CaMgSn3S8 (space group R3m)
functional: DFT (r2SCAN)
enthalpy of formation: -0.9 eV/atom

cesium rubidium scandium chloride (Cs₂RbScCl₆) (space group P2₁/c, #14)
functional: r2SCAN+rVV10
enthalpy of formation: -2.5 eV/atom

silver bismuth telluride (space group R3̄m, #166)
functional: rev-vdW-DF2
enthalpy of formation: -0.1 eV/atom

Na₃Si₅B₃O₁₆ (space group P2₁, #4)
functional: DFT (r2SCAN)
enthalpy of formation: -2.8 eV/atom

wurtzite-stannite Cu₂CdSiS₄
functional: DFT-PBE
enthalpy of formation: -0.5 eV/atom

HgAu₂GeTe₄ (space group I222, #23)
functional: r2SCAN+rVV10
enthalpy of formation: -0.1 eV/atom

V2B4O7(BO3) (space group P321)
functional: DFT-PBE
enthalpy of formation: -2.3 eV/atom

MnFeSbO6 (space group P312)
functional: r2SCAN+U
enthalpy of formation: -1.7 eV/atom

Ag₂RuO₂(AsO₄) (space group P1̄, #2)
functional: DFT (r2SCAN)
enthalpy of formation: -0.9 eV/atom

magnesium cadmium manganese telluride (MgCdMnTe₃) (space group P3m1, #156)
functional: DFT (r2SCAN)
enthalpy of formation: -0.7 eV/atom

lithium rhodium sulfide (LiRhS₂) (space group R3̄m, #166)
functional: DFT (r2SCAN)
enthalpy of formation: -0.9 eV/atom

barium gallate (space group P6₃22, #182)
functional: DFT (r2SCAN)
enthalpy of formation: -2.4 eV/atom

lithium thallium mercury selenide (LiTlHgSe₂) (space group I4̄m2, #119)
functional: r2SCAN+rVV10
enthalpy of formation: -0.6 eV/atom

WP2O7 (space group P21/c)
functional: DFT (r2SCAN)
enthalpy of formation: -2.2 eV/atom

CaRhIn2 (space group Cmcm)
functional: DFT (r2SCAN)
enthalpy of formation: -0.6 eV/atom

W₉O₂₅Cl₄ (space group Amm2, #38)
functional: DFT (r2SCAN)
enthalpy of formation: -2.2 eV/atom

cobalt nickel silicide (CoNiSi) (space group P6̄2m, #189)
functional: DFT-PBE
enthalpy of formation: -0.5 eV/atom

KFeS2 (space group I-42d)
functional: DFT (r2SCAN)
enthalpy of formation: -1.0 eV/atom

NaMg(SO₄)F (space group C2/c, #15)
functional: DFT (r2SCAN)
enthalpy of formation: -2.4 eV/atom

sodium chromium sulfide (Na₂CrS₂) (space group Ibam, #72)
functional: DFT (r2SCAN)
enthalpy of formation: -1.1 eV/atom

intermetallic Tb₆Ni₇Ga₅ (space group Cm, #8)
functional: DFT-PBE
enthalpy of formation: -0.6 eV/atom

KH₃PO₄Cl (space group P3, #143)
functional: DFT (r2SCAN)
enthalpy of formation: -1.7 eV/atom

cobalt platinum rhodium oxide (CoPtRh₂O₆) (space group R3, #146)
functional: r2SCAN+U
enthalpy of formation: -0.9 eV/atom

rhombohedral sodium niobate (space group R3c, #161)
functional: r2SCANh
enthalpy of formation: -2.8 eV/atom
experiment: NaNbO3 (orthorhombic perovskite, Pbcm): formation enthalpy -1299 kJ/mol (powder, 298 K, oxide melt solution calorimetry with thermochemical cycle)